1. rock-salt TiC (Fm-3m), +1% uniaxial strain along [001]: PBE (remark: without LO-TO splitting) ω_max(Γ) 518 cm⁻¹
2. RbLiF2 (C2/c): PET-MAD-S 1.6 (machine-learned potential) V/N 15.6 Å³/atom [lab value: volume = 15.92 Å³/atom (diffraction)]
3. ordered SnS1.25Se0.75 (#8), (001) in-plane biaxial strain of -1%: LDA (remark: doubtful) hole effective mass (harmonic mean over directions) 0.590 m_e
4. L21 SnNi2Mg: PBEsol incompressibility 130 GPa
5. AlB2-type tungsten diboride: MACE-MPA-0 (machine-learned potential) lowest optical phonon frequency at Γ (imaginary shown as negative) 294.8 cm⁻¹
6. MnNaAs (#129): PBE maximum local spin moment 3.429 μ_B [lab value: ordered moment = 4.01 μB (PbFCl type, for Mn, extrapolated to 0 K)]
7. rock-salt BaS (Fm-3m): PBEsol computed VBM–CBM gap 1.97 eV [lab value: band gap = 3.8 eV (rock salt)]
8. ordered Hf0.5Zr0.5RuO4 (#21): SevenNet-l3i5 (machine-learned potential) (remark: not the ground state) Hill shear modulus 35.67 GPa, VRH Young's modulus 101.1 GPa
9. PdAu4Ag (#187), pressure: 6 GPa: PBEsol (remark: doubtful) mean density of states in a window of roughly ±0.2 eV centred on EF 0.332 states/eV per atom
10. MnCd2SeTe2 (#44), (001) in-plane biaxial strain of -2%: LDA computed VBM–CBM gap 0.23 eV
11. Co6HfGe3Si3 (#187), -0.75% strain applied along the [11-20] axis: PBEsol c-axis lattice parameter 7.642 Å, ρ_calc 8.717 g/cc, average distance from each atom to its closest neighbor 2.392 Å, min. Co–1NN distance 2.353 Å, longest Co–neighbour distance in the first coordination sphere 2.559 Å, mean transverse normal strain 0.166 %
12. ordered ZnS0.6Se0.2Te0.2 (#160), (0001) in-plane biaxial strain of -3.6%: PBE V/N 21.5 Å³/atom
13. In2ZnSiO6 (#148), (0001) in-plane biaxial strain of +3%: PBEsol computed direct band gap 1.211 eV
14. VZrHfN3 (#156): WC (remark: doubtful) mean density of states in a window of roughly ±0.2 eV centred on EF 0.509 states/eV per atom
15. CoPt3Al6 (P3m1): LAK (remark: doubtful: it includes the strain energy of another functional's geometry) formation enthalpy -0.85 eV/atom
16. W2PbBaO8 (#82): LDA V/N 15.1 Å³/atom